{"formula": "cubic O3SrTi", "xc": "hybrid DFT (HSE06)", "calculated minimum direct band gap [eV]": 3.628, "experiment": "smallest direct gap = 3.75 eV (cubic perovskite)"}
{"formula": "O10RuV2W", "sg": "Pmn21, orthorhombic", "case": "+3% biaxial strain in the (001) plane", "xc": "DFT (PBEsol)", "remark": "doubtful: the average over energy may be far from the value at the Fermi level itself, and can even change the other way", "near-Fermi-level density of states (DOS, window half-width ≈ 0.4 eV) [states/eV per atom]": 0.276}
{"formula": "fcc Rh", "xc": "PET-OMat-S (machine-learned potential)", "isotropic aggregate V_P [km s⁻¹]": 5.961, "v_t (polycrystal) [km s⁻¹]": 3.412, "Debye temperature (elastic) [K]": 467.9, "experiment": "longitudinal speed of sound = 6194 m/s, or 6.194 km/s (fcc), transverse speed of sound = 3470 m/s, or 3.47 km/s, Debye temperature = 480 K (compiled low-temperature limit)"}
{"formula": "SnSi7C4Ge4", "sg": "P3m1", "xc": "DFT (PBEsol)", "near-Fermi-level density of states (DOS, window half-width ≈ 0.4 eV) [states/eV per atom]": 0.146}
{"formula": "C2K2Pd", "sg": "P-3m1, trigonal", "case": "-2.25% biaxial strain in the (10-10) plane, other dimensions held", "xc": "DFT (PBEsol)", "average nearest-neighbor distance ⟨d_NN⟩ [angstrom]": 2.064, "min. C–1NN distance [angstrom]": 1.261, "largest C–ligand distance in the first coordination shell [angstrom]": 1.261}
{"formula": "BiFeLaO6Sc", "sg": "R3, rhombohedral", "case": "+1.5% uniaxial strain along [0001]", "xc": "PBE+U", "remark": "not the ground state", "magnetic moment [μB per atom]": 0.5}
{"formula": "C2CoFeLu2", "sg": "Pmmm, orthorhombic", "case": "+2.4% biaxial strain in the (100) plane", "xc": "DFT (PBEsol)", "degree of spin polarisation around E_F [%]": -30.58, "maximum local spin moment [Bohr magnetons]": 1.271, "mean in-plane stress σ_∥ (positive = tensile) [GPa]": 7.990}
{"formula": "GaPSe4", "sg": "I-4, tetragonal", "case": "-3.6% biaxial strain in the (001) plane, other dimensions held", "xc": "revPBE+D3(BJ)", "remark": "doubtful: it relaxed to a cell whose proportions differ from the given one's by over 8%", "hole conductivity effective mass (directional harmonic mean) [m0]": 0.344, "total energy per atom referenced to zero strain [meV/atom]": 13.05, "mean in-plane stress σ_∥ (positive = tensile) [GPa]": -2.691}
{"formula": "CuO3Zn2", "sg": "Cm, monoclinic", "xc": "RPBE", "magnetic moment [μB per atom]": 0.0}
{"formula": "FeCoB2", "sg": "I-4m2", "case": "-1.5% biaxial strain in the (001) plane", "xc": "MACE-MPA-0 (machine-learned potential)", "atomic volume [Å³ per atom]": 8}
{"formula": "AlHf2Ni2", "sg": "P4/mbm, tetragonal", "case": "+1.6% biaxial strain in the (001) plane", "xc": "PET-MAD-S 1.6 (machine-learned potential)", "total energy per atom referenced to zero strain [meV/atom]": 5.441, "mean in-plane stress σ_∥ (positive = tensile) [GPa]": 3.459}
{"formula": "Br2CrGaS2", "case": "sheet", "xc": "DFT (r2SCAN)", "maximum local spin moment [Bohr magnetons]": 2.991}
{"formula": "As2In4PSb", "sg": "Pmm2, orthorhombic", "case": "-2.4% biaxial strain in the (001) plane", "xc": "DFT (LDA)", "total energy per atom referenced to zero strain [meV/atom]": 8.293, "mean in-plane stress σ_∥ (positive = tensile) [GPa]": -2.003}
{"formula": "ordered In0.5Ga0.5N", "sg": "P3m1, trigonal", "case": "+2.4% biaxial strain in the (0001) plane", "xc": "DFT (PBEsol)", "total energy per atom referenced to zero strain [meV/atom]": 13.32, "mean in-plane stress σ_∥ (positive = tensile) [GPa]": 6.549}
{"formula": "HgPbSSe", "sg": "P3m1", "xc": "DFT (PBE)", "remark": "doubtful: the gap is so narrow that the bands may be inverted", "conduction-band effective mass [m0]": 0.10}
{"formula": "ordered TaAs0.5P0.5", "sg": "Imm2, orthorhombic", "xc": "DFT (PBEsol)", "remark": "without LO-TO splitting", "highest phonon wavenumber at q = 0 (without LO–TO splitting) [cm-1]": 385}